DFT results

Q: What does GGA-PBEsol give for Nb2MoO8 (space group P1) (+2.4% biaxial strain in the (001) plane)?
A: The calculated band gap is 2.12 eV.

Task: estimate the HSE result for Pb2 S3 Sn1 (space group P21/m).
Answer: calculated band gap 0.24 eV

Task: estimate the mBEEF result for S1 Ti2 (space group P63/mmc).
Answer: calculated band gap 0.00 eV
Experiment gives S1 Ti2 (Pnnm) a band gap of 0 eV (metallic, no gap).

Q: What does HSE give for Rb2SnBr6 (rubidium hexabromostannate(IV)) (space group I4/m)?
A: The calculated band gap is 2.44 eV.

Q: What does GGA-PBEsol give for Ti4Pt4Pb3Si (space group Amm2)?
A: The calculated band gap is 0.56 eV.

Q: What does HSE give for ordered InAl0.5Ga0.5BN3 (space group P1) (at 3 GPa)?
A: The calculated band gap is 2.85 eV.

Task: estimate the PBEsol+SOC result for As1 Ba1 K1 (space group F-43m) (on the lattice of KBaP).
Answer: calculated band gap 0.91 eV

Task: estimate the evGW@r2SCAN result for Be1 Te2 Zn1 (space group I-42d).
Answer: calculated band gap 2.98 eV

Q: What does HSE12 give for cubic lead titanium oxide (space group Pm-3m)?
A: The calculated band gap is 3.09 eV.

Task: estimate the HSE result for Al1 O4 W1 (space group C2/m) (+0.5% biaxial strain in the (010) plane).
Answer: calculated band gap 2.33 eV

Q: What does evGW0@PBEsol give for Cu2ScAlCl8 (space group C2)?
A: The calculated band gap is 5.28 eV.

Q: What does GW (G0W0@PBE) give for SrCa2Te3 (space group Immm)?
A: The calculated band gap is 2.81 eV.

Task: estimate the M06-HF result for ordered Mg0.25Zn0.75S (space group P-43m) (-4.5% biaxial strain in the (001) plane, other dimensions held).
Answer: calculated band gap 8.52 eV
Experimentally, Mg0.25Zn0.75S (alloy, P63mc) has a band gap of 3.95 eV (film, 300 K, optical transmission).

Q: What does HSE give for ordered Sn0.25Si0.25Ge0.5 (space group P-4m2) (-1.5% biaxial strain in the (001) plane)?
A: The calculated band gap is 0.64 eV.

Q: What does PBE0-1/3+SOC give for Hf1 P4 Pt4 Ti2 (space group I-42m)?
A: The calculated band gap is 2.46 eV.

Task: estimate the HSE result for Fe1 Ni1 (space group C2/m) (remark: doubtful: it relaxed to a cell whose proportions differ from the given one's by over 8%).
Answer: calculated band gap 0.00 eV